Calculations on La6Ir3O in Cmc21 with DFT-r2SCAN yield a mean atomic volume of 28 Å³ per atom.

Calculations on Sc3SiSe2 in C2/c, #15 with DFT-r2SCAN yield a r2SCAN square-wire resistivity ρ (w = 8 nm, T = 300 K, any SOC correction included) of 45.7 uOhm cm, a r2SCAN Drude scattering time τ of electrons at 300 K, including any SOC correction of 17.1 fs, a phonon-limited resistivity at 77 K from the Ziman formula (r2SCAN, including any spin-orbit correction) of 2.25 uOhm cm, an unscreened plasma frequency (r2SCAN, spin-orbit corrected where applicable) of 3.76 eV, a temperature coefficient of the phonon-limited resistivity at 300 K (r2SCAN, with any spin-orbit correction) of 0.386 % per K and a ratio of worst-direction to best-direction resistivity in r2SCAN, after any SOC correction of 1.25.

With r²SCAN+rVV10, we obtain for NaBiTe2 in Fd-3m, #227 an enthalpy of formation of -0.6 eV/atom.

Calculations on montroydite (mercury(II) oxide) with r²SCAN+U yield a mean atomic volume of 17 Å³ per atom. In experiments on it, the volume is 16.07 Å³/atom (diffraction).

Calculations on ZnBe2Te3 in P3m1, #156 with DFT-HSE06 yield a calculated E_g (direct) of 3.33 eV.

With DFT-HSE06, we obtain for Al4SnGeTe2 in I-42m, #121 a calculated energy gap of 1.1 eV.

With Boltzmann equation in r²SCAN, we obtain for aluminum antimonate in Cmmm, #65 (temperature: 300, grain: 20) a Tr(κ_L)/3 at 300 K from DFT (r2SCAN) and the Boltzmann transport equation of 44.71 W m-1 K-1, a worst-direction phonon thermal conductivity k_ph at 300 K (Boltzmann transport, r2SCAN) of 28.54 W m-1 K-1, a κ_ph anisotropy ratio (max/min, 300 K, r2SCAN-BTE) of 2.03, an average relative linewidth ⟨Γ/ω⟩ at 300 K from the r2SCAN phonon Boltzmann equation of 0.76 %, a relative coherence contribution to the lattice thermal conductivity at 300 K (BTE, r2SCAN) of 0.60 % and a mean phonon thermal conductivity κ_ph at 300 K and 20 nm grain size calculated with the r2SCAN functional of 12.6 W m-1 K-1.

With DFT-r2SCAN, we obtain for Li2BeF4 in Cmcm a crystal density of 2.59 g/cm³, an E_hull (compound itself excluded from the hull) of 18 meV atom⁻¹ and a cohesive energy per atom of 4.81 eV/atom.

With r²SCAN+U with independent particles and r²SCAN+U's gap, we obtain for GeV3O9 in Cc a polarization-dependent absorption edge shift of 0.15 eV, an independent-particle electronic dielectric constant of 5.81, an optical absorption coefficient α at 589 nm of 4.90 per μm and a theoretical maximum solar cell efficiency for a film 30 nm thick of 6.9 %.

Calculations on KNa2PO4 in Pmn21, #31 with DFT-r2SCAN yield a crystal density of 2.62 g/cm³, an E_hull (compound itself excluded from the hull) of 8 meV atom⁻¹ and a cohesive energy per atom of 4.59 eV/atom.

With r²SCAN+rVV10, we obtain for CaCo4Sn2Sb10 in P1, #1 an enthalpy of formation of -0.2 eV/atom.

Calculations on Lu2ZnS4 in P-3m1 with r²SCAN+rVV10 yield a mean atomic volume of 22 Å³ per atom.